## CuFOSr in P4/nmm, No. 129
HSEsol results
average electron effective mass: 0.49 mₑ

## palladium silicide (PdSi2) in C2/m, No. 12
DFT-HSE06 results
remark: doubtful: it includes the strain energy of another functional's geometry
formation energy from the elements: -0.22 eV atom⁻¹

## PdZnIn4 intermetallic in P4/mmm, No. 123
HSE12 results
computed band-gap energy: 0.00 eV

## β-InSe in P63/mmc
HSE06+D3 results
computed smallest direct gap: 1.275 eV
experiment: band gap = 1.34 eV (as the energy of the lowest free exciton, at 17 K, by optical absorption, on a single crystal)

## strontium copper oxide (SrCu2O2) in I4_1/amd, No. 141, (001) biaxial strain, ε = -1%
DFT-r2SCAN results
(001) out-of-plane strain: 0.724 %

## AgAlMo8Nb4Ti2 in C2/m, No. 12, -0.8% axial strain in the [100] direction
DFT-HSE06 results
computed band-gap energy: 0.00 eV

## SrPdSb2O6 in R3
r2SCANh results
computed band-gap energy: 1.33 eV

## niobium pentaiodide in P-1, No. 2, P = 6 GPa
HSE06+D3(BJ) results
computed smallest direct gap: 0.738 eV

## AsBi2In8P3 in Pm, No. 6
DFT-r2SCAN results
mass density: 7.090 g cm⁻³
mean nearest-neighbour (NN) spacing: 2.808 Å
a-axis lattice constant: 6.979 Å
b: 3.994 Å
cell length c: 12.84 Å
lattice parameter β (conventional cell): 100.3 degrees

## titanium ruthenium silicide (TiRuSi) in Pnma, No. 62
BEEF-vdW results
volume: 14.6 Å³ per atom
experiment: TiRuSi (Ima2): volume = 14.16 Å³/atom (diffraction)

## Fe3Co4Ga intermetallic in P4/mmm, No. 123
WC results
net spin moment: 1.76 μ_B/atom

## Ge9Si2Sn in P-4m2, No. 115
DFT-HSE06 results
computed band-gap energy: 0.71 eV

## Ni3Cd intermetallic in I4/mmm, No. 139
DFT-r2SCAN results
net spin moment: 0.33 μ_B/atom

## δ-tantalum mononitride in Fm-3m, No. 225
DFT (LDA) results
remark: without LO-TO splitting
highest-frequency Γ mode without LO–TO splitting: 420 cm-1

## vanadium tungsten silicide (VW2Si6) in Immm, No. 71, -0.8% axial strain in the [100] direction
DFT-PBEsol results
DOS within ~0.2 eV of EF: 0.306 states/eV per atom
energy difference ΔE with respect to the unstrained lattice: 0.705 meV per atom
longitudinal stress in uniaxial tension (+) or compression (−): -2.128 GPa

## NiAs-type IrSn
optB88-vdW results
volume: 20.1 Å³ per atom
experiment: volume = 19.05 Å³/atom (diffraction)

## rock-salt yttrium monoselenide in Fm-3m, No. 225
DFT-r2SCAN results
DOS within ~0.2 eV of EF: 0.488 states/eV per atom
mean Fermi speed: 8.616 10⁵ m/s
VRH shear modulus G: 36.68 GPa
E_Hill: 96.22 GPa
elastic stiffness constant C11: 209.5 GPa
elastic stiffness constant C12: 22.86 GPa

## LaPdSn2 intermetallic in Cmcm, No. 63
BEEF-vdW results
DOS within ~0.2 eV of EF: 0.481 states/eV per atom

## silver gold mercury sulfide (AgAu3Hg4S4) in P-1, No. 2
DFT-PBEsol results
volume: 23.6 Å³ per atom

## NiInSn in F-43m
DFT-HSE06 results
formation energy from the elements: -0.25 eV atom⁻¹

## C12H20CoN2O12 in C2/m, No. 12
r2SCAN+rVV10 results
remark: without LO-TO splitting
highest-frequency Γ mode without LO–TO splitting: 3541 cm-1

## potassium bismuth chloride (KBiCl6) in R-3m, No. 166
DFT-HSE06 results
mass density: 2.726 g cm⁻³
mean nearest-neighbour (NN) spacing: 2.661 Å
a-axis lattice constant: 7.081 Å
cell length c: 19.39 Å
⟨dNN⟩ (K site, 12-fold coordination): 3.968 Å

## zinc diiodide, 2D form
MS2 results
IP: 6.32 eV

## tantalum boride (TaB12) in Fm-3m, No. 225
BEEF-vdW results
formation energy from the elements: -0.01 eV atom⁻¹